Calculated properties

When a neutral Ga vacancy in In2GaP3 (space group P3m1) (under +0.5% of biaxial strain in the (0001) plane ({111} on the underlying cubic axes), 24-atom cell) is calculated with DFT-PBE, the theoretical largest Eg near the Fermi energy is 0.706 eV and the theoretical occupied-unoccupied gap is 0.000 eV.

We ran DFT-PBE on a substitutional Si impurity at the As site (Si_As) in Al6AsP2Sb3 (space group Cm) (1 in 4) and found that its theoretical largest Eg near the Fermi energy is 0.483 eV and its theoretical occupied-unoccupied gap is 0.000 eV.

When a neutral O vacancy (next to 1 Cu and 3 Ga) in Cu2GaAlO4 (space group P-3m1) (32-atom cell) is calculated with HSEsol, the theoretical largest Eg near the Fermi energy is 2.677 eV and the theoretical occupied-unoccupied gap is 2.677 eV. In the lab, undoped CuAl0.5Ga0.5O2 (alloy, R-3m) shows a band gap of 2.84 eV (optical absorption).

We ran DFT-PBEsol on a substitutional Bi impurity at the Zr site (Bi_Zr) in perovskite ZrBaS3 (space group Pnma) (25% Bi) and found that its theoretical largest Eg near the Fermi energy is 0.815 eV and its theoretical occupied-unoccupied gap is 0.000 eV. In the lab, undoped ZrBaS3 (Pnma) shows a band gap of 1.88 eV (powder, diffuse reflectance).

When Ga2SeS (space group P-6m2) is calculated with r2SCAN+D3(BJ), the theoretical largest Eg near the Fermi energy is 1.670 eV and the theoretical occupied-unoccupied gap is 1.670 eV.

When Zn2MgTe3 (space group P3m1) is calculated with DFT-HSE06, the theoretical largest Eg near the Fermi energy is 2.235 eV and the theoretical occupied-unoccupied gap is 2.235 eV.

When GeSi3O8 (space group P2/m) is calculated with DFT-r2SCAN, the theoretical largest Eg near the Fermi energy is 4.886 eV and the theoretical occupied-unoccupied gap is 4.886 eV.

We ran HSEsol on a neutral vacant O site (Va_O) (site 2 of 6) in Zn2MgO3 (space group P3m1) (36-atom cell) and found that its theoretical largest Eg near the Fermi energy is 2.605 eV and its theoretical occupied-unoccupied gap is 2.605 eV. In the lab, Zn2MgO3 (alloy, P63mc) shows a band gap of 3.99 eV (film, optical transmission).